Simulation summary

At the HSE06 hybrid DFT level, MnNb6Tl (No. 200) shows a formation energy of 0.31 eV/atom.
At the PET-MAD-S 1.6+D3(BJ) (machine-learned potential) level, CClN (R3m) shows an average volume per atom of 19.7 Å3/atom. Measurements on CClN (Pmmn) find a volume of 21.63 Å³/atom (diffraction).